{"compound": "Fe3Ir8", "space_group": "C2/m, No. 12", "method": "r2SCAN meta-GGA", "elongation of the equilibrium morphology": 1.019, "Wulff shape flatness": 1.01, "average surface energy of the equilibrium crystal shape [J/m²]": 2.44, "formation energy E_f of 5 nm NPs [eV per atom]": 0.181, "sphericity of the equilibrium crystal shape": 0.91}
{"compound": "Pd7SnSb2(1 1 6) surface", "space_group": "I4/mmm, No. 139", "method": "r2SCAN meta-GGA", "workfunction [eV]": 4.7}
{"compound": "NbAg8Ge7Si8P24", "space_group": "Cm, No. 8", "method": "r2SCAN meta-GGA", "E_form [eV per atom]": -0.1}
{"compound": "epsilon-In2S3", "method": "HSE06 hybrid DFT", "calculated bandgap [eV]": 1.5, "measured": "In2S3 (beta, tetragonal, I41/amd): band gap = 2.0 eV (single crystal, optical absorption)"}
{"compound": "Cd3Bi4As2", "space_group": "P-1, No. 2", "method": "r²SCAN+rVV10", "density [g cm⁻³]": 8.68, "formation energy with respect to competing phases [meV per atom]": 158, "crystal binding energy relative to isolated atoms [eV per atom]": 2.18, "electronic DOS g(EF) [per eV per atom]": 0.27}
{"compound": "La4RuAg", "space_group": "F-43m, No. 216", "method": "r2SCAN meta-GGA", "atomic volume [Å3/atom]": 29}
{"compound": "Bi2Si3O9", "space_group": "P6_3/m, No. 176", "method": "r2SCAN meta-GGA", "high-frequency dielectric constant ε∞ (r2SCAN)": 3.37}
{"compound": "In2GeTe", "space_group": "I-42d, No. 122", "method": "HSE06 hybrid DFT", "calculated bandgap [eV]": 0.4}
{"compound": "rocksalt YN", "space_group": "Fm-3m, No. 225", "method": "r2SCAN meta-GGA", "E_form [eV per atom]": -2.0, "measured": "formation enthalpy = -71.5 kcal/mol (fcc, 298 K)"}
{"compound": "BaPd2Ge", "space_group": "Pmmn", "system": "(001) surface", "method": "RPA, on RPBE's structures", "adsorption energy ΔE_ads of H at the random-phase approximation (RPA) level [eV]": -0.15, "CO adsorption energy E_ads calculated within the random-phase approximation (RPA) [eV]": -0.61, "RPA adsorption energy of H relative to that of CO [eV]": 0.46}
{"compound": "Ti2Si", "space_group": "I4/mcm, No. 140", "method": "DFT (PBEsol)", "density [g cm⁻³]": 4.53, "formation energy with respect to competing phases [meV per atom]": 8, "electronic DOS g(EF) [per eV per atom]": 0.47}
{"compound": "La3Cu4Ge4", "space_group": "Immm, No. 71", "method": "r2SCAN meta-GGA", "atomic volume [Å3/atom]": 20}
{"compound": "Li3SrMnN3", "space_group": "R-3, No. 148", "method": "r2SCAN meta-GGA", "magnetization M [Bohr magnetons per atom]": 0.0}
{"compound": "TbAs3Se6", "space_group": "P21/m", "method": "r²SCAN+rVV10", "remark": "4f moments left out", "magnetization M [Bohr magnetons per atom]": 0.0}
{"compound": "Sc3Ir4Al", "space_group": "Pmmm, No. 47", "method": "r2SCAN meta-GGA", "magnetization M [Bohr magnetons per atom]": 0.0}
{"compound": "ordered In2Se0.5S2.5", "space_group": "Imma, No. 74", "method": "r2SCAN meta-GGA", "modulus of rigidity [GPa]": 23, "elastic modulus [GPa]": 60}
{"compound": "Rb2LiPO4", "space_group": "Cmc2_1, No. 36", "system": "gap: HSE06, wavelength: 589, thickness: 500", "method": "r²SCAN+rVV10 with independent particles and HSE06's gap, at long wavelengths", "long-wavelength refractive index (IPA)": 1.58, "zero-frequency birefringence at the independent-particle level": 0.007}
{"compound": "YPdAg(1 3 0) surface", "space_group": "Cmcm, No. 63", "method": "r2SCAN meta-GGA", "workfunction [eV]": 3.5}
{"compound": "Sr16SnV7O32", "space_group": "C2/m, No. 12", "method": "HSEsol", "remark": "the magnetic order is undecided", "maximum local magnetic moment [μB]": 0.76, "net magnetization [T]": 0.02, "E(lowest non-FM order) − E(FM) [meV per magnetic atom]": -6}
{"compound": "Bi2InO5", "space_group": "Pnma, No. 62", "method": "r2SCAN meta-GGA", "magnetization M [Bohr magnetons per atom]": 0.0}
{"compound": "CuNbS2", "space_group": "P6_3/mmc, No. 194", "method": "r2SCAN meta-GGA", "atomic volume [Å3/atom]": 18}
{"compound": "Hf4Bi3Te", "space_group": "Pmmn, No. 59", "method": "r²SCAN+rVV10", "elongation of the equilibrium morphology": 1, "Wulff shape flatness": 3.24, "surface area fraction of the dominant form on the equilibrium crystal shape [%]": 55, "average surface energy of the equilibrium crystal shape [J/m²]": 0.51, "formation energy E_f of 5 nm NPs [eV per atom]": -0.285, "sphericity of the equilibrium crystal shape": 0.73}
{"compound": "KCdGeAs2", "space_group": "P-1, No. 2", "method": "an optimally tuned hybrid (PBE-based)", "short-range HFX fraction αSR (tuned) [%]": 22.8, "spread of the WF selected for tuning [Å²]": 4.18}
{"compound": "Cs8Au8OsI15Br8", "space_group": "Cm, No. 8", "method": "r²SCAN+rVV10", "maximum local magnetic moment [μB]": 2.04, "net magnetization [T]": 0.00, "E(lowest non-FM order) − E(FM) [meV per magnetic atom]": -3}